Ge3N4 in P31c, +1% biaxial strain in the (0001) plane
functional: PBEsol
electron effective mass: 0.25 m_e

In5GaSe6, sheet
functional: PBEsol
remark: doubtful
ionization potential: 5.97 eV

MgZnSn4O10 in Amm2, -1% biaxial strain in the (001) plane
functional: rigid-ion Morse (force field)
energy relative to the unstrained cell: 2.571 meV/atom
mean in-plane stress, positive in tension: -3.217 GPa

ScBiFe2O6 in R3
functional: PBE+U
volume: 12.0 Å³/atom

copper
functional: PW91
density of states within about 0.2 eV of the Fermi level: 0.306 states/eV per atom
mean Fermi velocity: 10.84 10⁵ m/s

Zn2SeTe in P3m1
functional: HSE06@PBE
computed smallest direct gap: 1.385 eV
lab value: ZnSe0.5Te0.5 (alloy, F-43m): band gap 2.3 eV

Al2HfCN2 in I4/mmm
functional: AM05
remark: doubtful: it includes the strain energy of another functional's geometry
formation energy: -1.09 eV/atom

SnSiO4 in Cmmm
functional: LDA
computed band gap: 1.61 eV

ZrPt2NiSi4 in Pm, -2.4% uniaxial strain along [001]
functional: PBEsol
longest distance from Zr to its first shell of neighbours: 3.011 Å
mean transverse strain: 1.077 %

B4N3P in Cm
functional: PBE
formation energy: -0.58 eV/atom

anti-CdCl2-type dicesium oxide in R-3m
functional: PBE
volume: 38.1 Å³/atom
lab value: volume 33.10 Å³/atom (diffraction)

Co2ZrO4 in P41
functional: r2SCAN
magnetic moment: 0.00 μB/atom